tetragonal Ru2Ge3: calculated and measured properties

Volume. Calculations give 14.83 Å³/atom with r2SCAN0, 15.65 Å³/atom with DFT-PBE, 15.42 Å³/atom with rev-vdW-DF2, 16.61 Å³/atom with BLYP, 15.02 Å³/atom with PBE0, 15.89 Å³/atom with RPBE, 15.26 Å³/atom with DFT (r2SCAN), 15.05 Å³/atom with DFT-PBEsol, 14.95 Å³/atom with MS2, 14.75 Å³/atom with DFT (LDA), 15.08 Å³/atom with r2SCANh, 14.5 Å³/atom with HSE06+D3, 15.03 Å³/atom with hybrid DFT (HSE06) and 15.81 Å³/atom with revPBE. Measurements give 14.76 Å³/atom (diffraction).

Lattice constant a. Calculations give 5.722 Å with vdW-DF-cx, 5.706 Å with hybrid DFT (HSE06), 5.838 Å with rVV10, 5.713 Å with r2SCAN+D3, 5.804 Å with BEEF-vdW, 5.779 Å with DFT-PBE, 5.803 Å with revPBE, 5.705 Å with PBE0, 5.711 Å with DFT-PBEsol, 5.806 Å with LAK, 5.703 Å with SCAN, 5.783 Å with optB88-vdW, 5.738 Å with DFT (r2SCAN) and 5.671 Å with DFT (LDA). In the lab it is 5.67 Å (diffraction) and 5.709 Å (tetragonal Ru2Si3 type, x-ray diffraction).

Band gap. Calculations give 0.44 eV with TASK, on the r2SCAN structure, 0.85 eV with r2SCANh, 0.37 eV with revPBE, 0.34 eV with DFT (LDA), 1.41 eV with PBE0, 0.41 eV with TASK, 0.54 eV with DD-RSH-CAM with spin-orbit coupling, on the r2SCAN structure, 0.79 eV with GW (G0W0 from r2SCAN), 0.78 eV with hybrid DFT (HSE06), 0.33 eV with mBJ, 0.37 eV with BEEF-vdW, 0.46 eV with DFT (r2SCAN), 0.33 eV with DFT-PBE and 0.33 eV with DFT-PBEsol. Measurements give 0.34 eV (tetragonal high-temperature phase, high-temperature phase, gap derived from resistivity, resistivity vs temperature).

Lattice constant c. Calculations give 9.172 Å with DFT (LDA), 9.391 Å with revPBE, 9.248 Å with vdW-DF-cx, 9.352 Å with DFT-PBE, 9.355 Å with LAK, 9.228 Å with DFT-PBEsol, 9.275 Å with DFT (r2SCAN), 9.227 Å with PBE0, 9.247 Å with r2SCAN+D4, 9.407 Å with RPBE, 9.218 Å with revTPSS, 9.182 Å with revPBE+D3, 9.23 Å with hybrid DFT (HSE06) and 9.184 Å with r2SCAN0. Measurements give 9.184 Å (diffraction).